Calculated properties

Calculations on Mo2AcKO8 [No. 164] with HSE06 yield a formation energy of -2.40 eV/atom. With r2SCAN, we obtain for Sn2Rh4Zr3 [No. 189] a volume of 18.6 Å³/atom. With HSE06, we obtain for Hg3TeI4 [No. 1] a calculated band gap of 2.10 eV. Experiment gives CrO2 (P42/mnm) a formation enthalpy of -598 kJ/mol (298 K). Calculations on chromium(IV) oxide (CrO2) [No. 87] with PBE yield a formation energy of -1.85 eV/atom. With r2SCAN, we obtain for Tl2Fe3O11S2 [No. 150] a volume of 16.5 Å³/atom. When MgTiO3 (R-3) is measured, the formation enthalpy is -1572 kJ/mol (powder, 298 K, quoted from thermochemical tables). With r²SCAN+U, we obtain for magnesium titanium trioxide (MgTiO3) [No. 155] a formation energy of -3.20 eV/atom. Calculations on SrAg2Zn2 [I4/mmm] with r2SCAN yield a states at Fermi level of 0.434 per eV per atom. Calculations on ZrPSe [P4/nmm] with r2SCAN yield a shear modulus of 28 GPa and a Young's modulus of 68 GPa. With r2SCAN, we obtain for MnCaS2 [No. 129] a net magnetic moment of 0.00 μB/atom. Calculations on MnVO3(SO4) [P21] with r²SCAN+rVV10 yield a volume of 13.7 Å³/atom. With PBE, we obtain for Al2Cs2S3Br2 [No. 155] a formation energy of -1.37 eV/atom. Calculations on FeLu4I4 [No. 72] with r²SCAN+rVV10 yield a calculated least direct gap of 0.91 eV. Calculations on TaFeRa2O6 [No. 123] with r²SCAN+U yield a largest atomic moment of 3.78 μB, a magnetisation of 0.00 T and a lead of parallel spins over the best other order of -265 meV per magnetic atom. Calculations on V2CN [P4/mmm] (no spin) with r2SCAN yield a volume of 8.7 Å³/atom. With r2SCAN, we obtain for FeGeAs2 [No. 122] a volume of 22.2 Å³/atom. Calculations on Mn4NaKP4 [No. 123] with r2SCAN yield a largest atomic moment of 3.52 μB, a magnetisation of 0.00 T, a size of the spin polarisation at Fermi level of 0.0 % and a lead of parallel spins over the best other order of -349 meV per magnetic atom. With r2SCAN, we obtain for CuNi4SrSi3 [No. 63] (spin-restricted) a density of 6.07 g/cm³, a cohesive energy of 4.75 eV/atom and a states at Fermi level of 0.40 per eV per atom. When AgLi (Pm-3m) is measured, the density is 5.99 g/cm³ (CsCl type). With r2SCAN, we obtain for B2 AgLi a density of 6.14 g/cm³, an energy above competing phases of 11 meV/atom, a cohesive energy of 2.38 eV/atom and a states at Fermi level of 0.28 per eV per atom. Calculations on BaIr4Ge4 [I4/m] with r2SCAN yield a formation energy of -0.43 eV/atom. Calculations on TiSc2NiO6 [No. 146] with PBE yield a formation energy of -2.78 eV/atom. Calculations on magnesium hexafluorogermanate (MgGeF6) [No. 225] with r2SCAN yield a formation energy of -3.13 eV/atom. Calculations on Li7Ag5Se6 [C2] with HSE06 yield a calculated band gap of 1.84 eV. Calculations on Lu4La2O9 [No. 12] with r2SCAN yield a calculated least direct gap of 3.71 eV. Calculations on Ni9O8F2 [C2/m] with r²SCAN+U (remark: the magnetic order is undecided) yield a net magnetic moment of 0.00 μB/atom. With r²SCAN+rVV10, we obtain for HfOSe [No. 166] a calculated excess of a free layer's least direct gap over its band gap of 0.40 eV, a depth of a free layer's highest filled level below the vacuum's of 6.32 eV, a step in the vacuum level across a free layer of 0.00 eV, a calculated excess of a free layer's band gap over the crystal's of 0.05 eV and a net moment of a free layer of 0 μB per nm². Experiment gives RuNiLa2O6 (P21/c) a volume of 12.25 Å³/atom (diffraction). With r²SCAN+U, we obtain for RuNiLa2O6 [No. 14] a volume of 12.3 Å³/atom. With r2SCAN, we obtain for La2Fe2O3S2 [I4/mmm] a density of 5.70 g/cm³, an energy above competing phases of 35 meV/atom and a cohesive energy of 5.85 eV/atom. Calculations on dimercury sulfate (Hg2SO4) [No. 13] with DD-r²SCANH with spin-orbit coupling yield a calculated band gap of 4.27 eV. With PBEsol+DMFT at 600 K, we obtain for scacchite (MnCl2) [R-3m] (double counting: following, kelvin: 600) a magnetic ions' share of the states at the poorer edge of the gap by DMFT, taken as 0 if there is no gap or a wide band sets it of 46 % and a mean lasting moment of the Mn atoms by DMFT of 4.9 μB. Calculations on AuRhCsAs [No. 129] with PBE yield a volume of 27.3 Å³/atom. With r²SCAN+U, we obtain for VFe3Mn2O8 [No. 8] a volume of 11.0 Å³/atom. Calculations on Si15H4 [No. 216] with PBE yield a volume of 17.9 Å³/atom.